Crystal  Symmetry  Theory  Volume [Å³ per atom]  experimental value
AlB2-type B2Sc  P6/mmm  r2SCAN+rVV10  10.1  volume 10.08 Å³/atom (diffraction)
Cd7S4SeTe2  Imm2  HSE  28.5  -
BCd2ClN2  C2/c  PET-MAD-S 1.6 (machine-learned potential)  17.6  -
Hg4O2STe  Cm  HISS  22.3  -
Ba2PdO3  Immm  GAM  18.6  volume 17.39 Å³/atom (diffraction)
MgZrGa6  P4/mmm  r²SCAN  17.2  -
strontium magnesium palladium germanide (SrMgPdGe2)  I-4m2  WC  20.7  -
scandium indium oxide (Sc3InO)  Pmmm  MACE-MPA-0 (machine-learned potential)  18.3  -